formula, symmetry, functional, static dielectric constant, experiment
aluminum titanium chloride (Al2TiCl8), No. 15, r²SCAN+U+rVV10 and HSE06, 4, -
NaZnHP2O7, P-1, DFT-r2SCAN, 8, -
indium tin sulfide (In2Sn3S7), No. 11, DFT-r2SCAN, 61, -
orthorhombic SiS2, Ibam, r²SCAN and r²SCAN+rVV10, 5, -
silver cobalt fluoride (AgCoF3), No. 2, r²SCAN+U and HSE06, 7, -
lithium dysprosium sulfide (LiDyS2), No. 166, DFT-r2SCAN, 19, -
barium silver antimonide (BaAgSb), No. 194, r²SCAN and r²SCAN+rVV10, 20, -
InPS4, No. 82, DFT-r2SCAN, 8, -
CuSbS3, No. 148, r²SCAN and r²SCAN+rVV10, 16, -
lithium iron fluoride (LiFe2F6), No. 102, r²SCAN+U and HSE06, 8, -
tetragonal silver gallium sulfide, -, DFT-r2SCAN, 9, static permittivity = 8.41 (average over crystal directions)
silver manganese indium telluride (AgMn2InTe4), No. 121, r²SCAN+rVV10 and PBEsol+U, 11, -
Ca2CrAsO6, P21/m, r²SCAN+U and HSE06, 54, -
magnesium indium chromium sulfide (Mg2In3CrS8), No. 166, r²SCAN and HSE06, 11, -
K2NaMnO4, Fddd, r²SCAN+U and HSE06, 9, -
lanthanum pentaphosphide, No. 11, DFT-r2SCAN, 15, -